Calculated properties

DFT-PBEsol predicts that orthorhombic Hf$_{3}$MoC$_{4}$ in #65 has a calculated VBM–CBM gap of 0.00 eV.
r2SCANh predicts that trigonal SrCa$_{2}$As$_{2}$ in #164 (+1.2% biaxial strain in the (0001) plane) has a calculated VBM–CBM gap of 2.30 eV.
r2SCAN50 predicts that AlB4N5 in I-4m2 (at 5 GPa) has a calculated VBM–CBM gap of 7.65 eV.
r2SCAN0 gives monoclinic ZnCdSn$_{2}$P$_{2}$As$_{2}$ in #5 (+2% uniaxial strain along [001]) a calculated VBM–CBM gap of 1.61 eV.
DFT-HSE06 predicts that trigonal GaBP$_{2}$ in #156 (-1.5% biaxial strain in the (0001) plane) has a calculated VBM–CBM gap of 0.70 eV.
DFT-HSE06 gives orthorhombic NbW$_{2}$C in #63 a calculated VBM–CBM gap of 0.00 eV.
HISS predicts that rhombohedral WTe$_{3}$Se$_{8}$ in #166 (at 4 GPa) has a calculated VBM–CBM gap of 0.00 eV.
DFT (LDA) gives Ta2MoNi in P4/mmm a calculated VBM–CBM gap of 0.00 eV.
DFT-HSE06 gives monoclinic Ge$_{2}$SnSi$_{5}$ in #8 a calculated VBM–CBM gap of 0.56 eV.
HLE16 predicts that CdAl2Te4 in P-42m has a calculated VBM–CBM gap of 1.94 eV.
DFT-HSE06 gives monoclinic InAlSe$_{2}$ in #9 a calculated VBM–CBM gap of 1.13 eV.
DFT-HSE06 gives tetragonal Cs$_{2}$Ba$_{2}$AsSb in #99 (at 1 GPa) a calculated VBM–CBM gap of 1.66 eV.
vdW-DF-cx predicts that tetragonal SrMg$_{2}$Sn$_{2}$ in #139 (-1.2% uniaxial strain along [110]) has a calculated VBM–CBM gap of 0.00 eV.
DFT-HSE06 gives trigonal WRuN$_{2}$ in #156 (remark: doubtful: it relaxed to a cell whose proportions differ from the given one's by over 8%) a calculated VBM–CBM gap of 0.00 eV.
DFT-HSE06 gives trigonal MgCd$_{2}$S$_{3}$ in #164 (+1.5% biaxial strain in the (0001) plane) a calculated VBM–CBM gap of 1.88 eV.
DFT-r2SCAN gives trigonal TaWSe$_{2}$Te$_{2}$ in #156 (-0.5% biaxial strain in the (0001) plane) a calculated VBM–CBM gap of 0.00 eV.
HISS+SOC gives tetragonal niobium arsenide in #109 a calculated VBM–CBM gap of 0.00 eV. Measurements on it find a band gap of 0 eV (metallic, no gap).
HSE06+D3 predicts that Ga2TeS in P63mc (at 2 GPa) has a calculated VBM–CBM gap of 1.37 eV.
DFT-r2SCAN predicts that LaCu2Ge2 in I4/mmm has a calculated VBM–CBM gap of 0.00 eV.
AK13 gives tetragonal Cs$_{2}$SeI$_{4}$ in #139 a calculated VBM–CBM gap of 2.17 eV.
DSH gives rhombohedral barium tin oxide in #167 (on the lattice of PbSnO3) a calculated VBM–CBM gap of 4.50 eV. As measured, unstrained BaSnO3 (cubic perovskite, Pm-3m) has a band gap of 3.17 eV (single crystal, 5 K, optical absorption).
DFT-PBEsol gives rhombohedral CsBiS$_{2}$ in #160 a calculated VBM–CBM gap of 1.16 eV. As measured, CsBiS2 (γ) has a band gap of 1.1 eV.
DFT-HSE06 predicts that tetragonal RhPt$_{2}$Sn in #123 (+2.4% uniaxial strain along [110]) has a calculated VBM–CBM gap of 0.00 eV.
DFT-HSE06 gives cubic BaLu$_{2}$Se$_{4}$ in #227 a calculated VBM–CBM gap of 3.14 eV.
r2SCAN+D3(BJ)-ATM gives tetragonal LaZr$_{2}$Zn in #123 a calculated VBM–CBM gap of 0.00 eV.
DFT-PBEsol predicts that orthorhombic Rb$_{3}$AuBr$_{2}$ in #71 has a calculated VBM–CBM gap of 3.31 eV.
DFT-r2SCAN predicts that rhombohedral Rb$_{4}$CdP$_{2}$ in #166 has a calculated VBM–CBM gap of 0.96 eV.
HISS gives tetragonal Zr$_{3}$O$_{4}$ in #139 a calculated VBM–CBM gap of 0.00 eV.
DD-PBE0 gives triclinic RbCdYBr$_{5}$Cl in #1 a calculated VBM–CBM gap of 6.16 eV.
DFT-r2SCAN predicts that tetragonal Cu$_{2}$InAlSe$_{4}$ in #82 (+1.5% biaxial strain in the (001) plane) has a calculated VBM–CBM gap of 0.64 eV.
DFT-HSE06 predicts that Mg2HgZn2Se5 in R3m has a calculated VBM–CBM gap of 1.48 eV.
HSE12s+SOC predicts that monoclinic Sr$_{4}$Mg$_{2}$Sb$_{3}$As in #8 has a calculated VBM–CBM gap of 1.25 eV.